formula; symmetry; theory; remark; formation energy [eV per atom]; experiment
CuAg2C3N3S3; Cm; r2SCAN+D4; doubtful: it includes the strain energy of another functional's geometry; 0.17; -
Ag2CuPbTe4; I-42m; DFT-PBEsol; -; -0.01; -
CuHg2GaSe4; I-4; r2SCAN+rVV10; -; -0.40; -
ordered ScAl0.5Ga0.5WO6; P-3; TPSS; doubtful: it includes the strain energy of another functional's geometry; -2.50; -
Ti4W; I4/m; DFT-PBEsol; -; 0.02; -
HgMnSeTe; P3m1; DFT-r2SCAN; not the ground state; -0.47; -
GaB3Sb4; Pmm2; DFT-r2SCAN; -; 0.28; -
Y3ScC2Te2; P3m1; DFT-PBEsol; -; -0.92; -
Ti2Si; P63/mmc; DFT-r2SCAN; -; -0.67; -
Ca2Pd3Si; R-3m; WC; -; -0.86; -
ordered Cs0.5RbNa1.5Sb; R-3m; DFT-PBEsol; -; -0.37; -
YSc2GaN4; Pmmm; DFT-HSE06; -; -1.44; -
AgSO4; P-1; DFT-PBEsol; -; -0.98; -
V8NiPd2Pt; C2/m; DFT-PBEsol; -; -0.20; -
NbV2C2; R-3m; PET-MAD-S 1.6 (machine-learned potential); -; -0.60; -
Hf6Al3C2N; C2/m; rev-vdW-DF2; doubtful: it includes the strain energy of another functional's geometry; -0.87; -
LiYS2; R3m; PET-OMat-S (machine-learned potential); -; -1.81; -
PNO; I212121; DFT-HSE06; doubtful: it includes the strain energy of another functional's geometry; -1.31; PNO (alloy, I-42d): formation enthalpy = -371.7 kJ/mol (298 K, high-temperature solution calorimetry in sodium molybdate melt)
Zr2AuCd; P4mm; AM05; -; -0.32; -
LiAg3TiSe4; P-43m; MS-B86bl; -; -0.61; -
ordered In0.75Al0.25P0.5As0.5; Pmm2; DFT-HSE06; doubtful: it includes the strain energy of another functional's geometry; -0.41; -
Ba2CdSeO6; Fm-3m; mBEEF; -; -1.93; -
ordered Li3AuI0.5Br1.5; C2; DFT (LDA); doubtful: it includes the strain energy of another functional's geometry; -1.16; -
TaTi3Si4; Pmm2; DFT-PBEsol; -; -0.52; -